DFT results

| Crystal | Space group | System | Functional | Remark | Computed band gap Eg [eV] | lab value |
|---|---|---|---|---|---|---|
| CaPbO₂S | P4mm, No. 99 | - | HSE | doubtful | 0.38 | - |
| YCu₄In | F4̄3m, No. 216 | - | r²SCAN | - | 0.00 | - |
| SnSi₉ | I4̄, No. 82 | same cell size and shape as GeSi₉ | r²SCAN | - | 0.72 | - |
| InGa₂AlAs₃P | Cm, No. 8 | - | HSE | - | 1.53 | - |
| HfCl2 | R3m | - | optB88-vdW | - | 0.79 | - |
| InGaAs₂ | Cm, No. 8 | -0.75% biaxial strain parallel to (001) | HISS | - | 1.14 | unstrained Ga0.5In0.5As (alloy, F-43m): band gap = 0.81 eV |
| TaV₄Mo₃ | P4/mmm, No. 123 | - | optB88-vdW | - | 0.00 | - |
| LaPdGa₅ | P4/mmm, No. 123 | - | HSE | - | 0.00 | - |
| ScSBr | C2/m | - | HSE06+D3 | - | 3.30 | - |
| Ta₂Se | P4/nmm, No. 129 | +2% biaxial strain parallel to (001) | r²SCAN | - | 0.00 | unstrained Ta2Se (P4/nmm): band gap = 0 eV (a metal, no gap) |
| Li2HgSe2 | I4/mmm | - | HSE | - | 1.30 | - |
| ZrTi | P3̄m1, No. 164 | 2:2 superlattice | HSE | - | 0.00 | - |